Calculated properties

According to rev-vdW-DF2, PtReS₄ (P2/m, No. 10) (at 2 gigapascals) has a maximum distance from Re to its first-shell neighbors of 2.396 angstrom and a relative volume change of -3.755 %.
According to DFT-LDA, GaAl2BN4 (Pmm2) (at 4 GPa) has a computed minimum direct energy gap of 2.387 eV.
At the DFT (PBE) level, tetragonal barium metatitanate (+0.75% equibiaxial strain in (100)) shows a computed band gap of 1.76 eV. Measurements on unstrained BaTiO3 (P4mm) find a band gap of 3.4 eV.
At the PET-OMat-S (machine-learned potential) level, NiAs-type manganese monoselenide (P6₃/mmc, No. 194) (-2% equibiaxial strain in (0001)) (remark: without LO-TO splitting) shows a highest Γ-point phonon frequency of 192 cm^-1.
According to DFT (PBEsol), beta-trilithium vanadate (+0.75% equibiaxial strain in (001)) has an energy difference ΔE with respect to the unstrained lattice of 0.307 meV/atom and a mean biaxial stress (tension positive) of 0.917 GPa.
According to SCC-DFTB (tight binding), elemental silicon-I has an atomic volume of 20.3 Å3/atom. Experiment gives it a volume of 20.02 Å³/atom (diffraction).
According to SevenNet-0 (machine-learned potential), HfZr₂NbO₈ (Cm, No. 8) has a G_Hill of 28.12 GPa, a polycrystalline Young's modulus (Hill) of 79.44 GPa, a ν_VRH of 0.413, an aggregate compressional wave velocity VP of 5.823 km s⁻¹, a transverse sound velocity vt of the polycrystalline aggregate of 2.246 km s⁻¹ and a Debye temperature ΘD from the average sound velocity of 311.3 K.
At the DFT (PBEsol) level, PbFCl-type CaFI (remark: without LO-TO splitting) shows a highest Γ-point phonon frequency of 330 cm^-1.
According to Vashishta (force field), SiO₂ (silicon(IV) oxide) (Ima2, No. 46) (+4.5% shear deformation between [001] and [100]) has an energy difference ΔE with respect to the unstrained lattice of 1.424 meV/atom and a shearing stress (τ) of 0.590 GPa.
At the PBEsol+D3 level, NaNO₂ (sodium nitrite) (Imm2, No. 44) (uniaxial [010] strain of +2%, laterally clamped) shows a computed band gap of 2.32 eV. Experimentally, unstrained NaNO2 (Imm2) has an optical gap of 3.22 eV (77 K, optical absorption onset).
According to DFT (PBE), Li₃TaTe₄ (Pm3̄m, No. 221) (remark: doubtful: it includes the strain energy of another functional's geometry) has a ΔEf of 0.41 eV per atom.
According to DFT (PBEsol), 4H-ZnS (P63mc) (+1.6% biaxial strain in the (0001) plane, other dimensions held) has a computed band gap of 1.98 eV. As measured, unstrained ZnS (4H, P63mc) has a band gap of 3.85 eV.